Computed values

FeRuTaSc(110) surface (F-43m, cubic), film 6.6 angstroms in thickness; r2SCAN; net magnetization 0.4 μB/atom
MgZn3Te4 (P3m1), (11-20) surface, 4.3 Å film; HSE06; calculated VBM–CBM gap 3.6 eV; vs expt.: bulk MgZn3Te4 (alloy, F-43m): band gap = 2.4 eV (UV-vis-NIR transmittance)